DFT-HSE06 predicts that ScLa3O6 [#148] has a calculated band gap E_g of 5.63 eV.

evGW0 gives In2SeS2 [#160] a calculated band gap E_g of 1.64 eV.

DFT-PBEsol gives ordered Sn0.25Ge0.5Si0.25 [#122] a calculated band gap E_g of 0.35 eV.

r²SCANh predicts that NbAg8P7N16 [#5] has a calculated band gap E_g of 2.79 eV.

DFT-HSE06 gives CuLaBaTe3 [#62] a calculated band gap E_g of 1.41 eV.

HSE06 with spin-orbit coupling gives BiNaTeSe [#160] a calculated band gap E_g of 0.93 eV.

DFT-HSE06 predicts that KNaTiO4 [#15] has a calculated band gap E_g of 4.51 eV.

DFT-r2SCAN predicts that SnInPd [#64] has a calculated band gap E_g of 0.00 eV.

DD-RSH-CAM with spin-orbit coupling predicts that MgGa3GeN5 [Cmc21] has a calculated band gap E_g of 3.29 eV.

DFT-HSE06 gives TaAl3Ba3Si2O14 [#150] a calculated band gap E_g of 6.18 eV.

DFT-HSE06 gives ordered CuGa0.5Al0.5O2 [#12] a calculated band gap E_g of 2.94 eV. In the lab, CuGa0.5Al0.5O2 (alloy, R-3m) shows a band gap of 2.84 eV (optical absorption).

r²SCAN+rVV10 predicts that ZnPo [F-43m] (remark: without spin-orbit coupling) has a calculated band gap E_g of 0.17 eV.

DFT-HSE06 gives Cs2PtC4N4 [#140] a calculated band gap E_g of 1.50 eV.

DFT-HSE06 predicts that Zr2ThN4 [#62] has a calculated band gap E_g of 1.19 eV.

r²SCAN+rVV10 predicts that HgMg31Se31 [#99] has a calculated band gap E_g of 2.45 eV.

DFT-HSE06 predicts that cubic Mo4GaS8 has a calculated band gap E_g of 1.00 eV.

DFT-HSE06 gives TiLiSiO4 [#63] a calculated band gap E_g of 3.01 eV.

DFT-r2SCAN gives In4Sc6Y2Ba2O3 [#119] a calculated band gap E_g of 0.00 eV.

DFT-r2SCAN predicts that PtSc2S4 [P-1] has a calculated band gap E_g of 0.40 eV.

DFT-r2SCAN gives Mn4Si7 [P-4c2] a calculated band gap E_g of 1.00 eV. In the lab, it shows a band gap of 0.6 eV (from intrinsic conduction above 500 C, compositions MnSi1.73 to MnSi1.75).

QSGW predicts that CdMg2Te3 [#36] has a calculated band gap E_g of 3.76 eV.

r²SCAN+rVV10 predicts that Au (gold) [#223] has a calculated band gap E_g of 0.00 eV. In experiments on Au (phase not stated), the band gap is 0 eV (a metal, no gap).

DFT-HSE06 predicts that AuTlTe2 [#127] has a calculated band gap E_g of 0.34 eV.

DFT-HSE06 predicts that Cs2TiGeO5 [R3] has a calculated band gap E_g of 5.41 eV.

DFT-HSE06 predicts that GdLaSiO5 [#14] has a calculated band gap E_g of 6.33 eV.

DFT-r2SCAN gives Ni3Mg2Ge [#166] a calculated band gap E_g of 0.00 eV.

PBE0 predicts that CaLuScO4 [Pnma] has a calculated band gap E_g of 6.11 eV.

DFT-HSE06 predicts that AgNaGeSeS2 [#9] has a calculated band gap E_g of 2.29 eV.

DFT-HSE06 predicts that Ga2Mg3Se6 [#5] has a calculated band gap E_g of 2.80 eV.

DFT-HSE06 gives PbNiO3 (lead nickelate) [#62] a calculated band gap E_g of 0.56 eV.

HSE06+D3 predicts that ordered MgTe0.2Se0.6S0.2 [#160] has a calculated band gap E_g of 1.09 eV.

DFT-r2SCAN predicts that MgYbSi [#62] has a calculated band gap E_g of 0.00 eV.